AgHg2InSe4 (P1, no. 1) was studied in PET-MAD-S 1.6 (machine-learned potential), where its bulk modulus equals 45 GPa. MnTiF6 (P-1) was studied in DFT (r2SCAN), where its bulk modulus equals 14 GPa. Within EAM (force field), CoFe (P-3m1, no. 164) is found to have a bulk modulus of 188 GPa. When CoFe (Pm-3m) is measured, the bulk modulus is 188 GPa (300 K). Mg4NiRhFe2Sb4 (I222) was studied in PET-OMat-S (machine-learned potential), where its bulk modulus equals 67 GPa. Within MACE-MPA-0 (machine-learned potential), CaFeOsP2 (I-4m2, no. 119) is found to have a bulk modulus of 87 GPa. BiLaO6Pb2 (C2/m, no. 12) (lattice parameters set to Ba2LaBiO6 values) was studied in DFT-PBEsol, where its bulk modulus equals 71 GPa. Within DFT-PBEsol, wurtzite ZnTe (P63mc) is found to have a bulk modulus of 50 GPa. When ZnTe (zincblende, F-43m) is measured, the bulk modulus is 51 GPa. Within DFT (r2SCAN), AlBa2GeP (P2_1/m, no. 11) (lattice parameters set to Ba2AlSnP values) is found to have a bulk modulus of 22 GPa.